DFT results

formula; theory; compression modulus [GPa]; experiment
pyrite-type GeN2; r2SCAN meta-GGA; 274; bulk modulus = 284 GPa